GGA-PBE run on Rh-Au-Sn compound RhAuSn₂ (space group P-3m1, No. 164) finished: bulk modulus = 103 GPa
r²SCAN run on indium gallium phosphide (InGaP₂) (space group P-4m2, No. 115) finished: bulk modulus = 78 GPa
GGA-PBEsol run on cubic ScF₃ finished: bulk modulus = 97 GPa; vs lab value: bulk modulus 60 GPa (powder, high-pressure diffraction in silicone oil)
GGA-PBE run on orthorhombic PtSi (space group Pnma, No. 62) finished: bulk modulus = 173 GPa
GGA-PBE run on SrPbTi2O6 (space group I4mm) finished: bulk modulus = 73 GPa
EAM (force field) run on Fe-Pd-Ni compound Fe₂PdNi (space group P4/mmm, No. 123) finished: bulk modulus = 147 GPa
r²SCAN run on B2 RuTi (space group Pm-3m, No. 221) finished: bulk modulus = 231 GPa
PET-OMat-S (machine-learned potential) run on Mn-Fe-Pt-Co compound MnFe₂PtCo₈ (space group Pmm2, No. 25) finished: bulk modulus = 141 GPa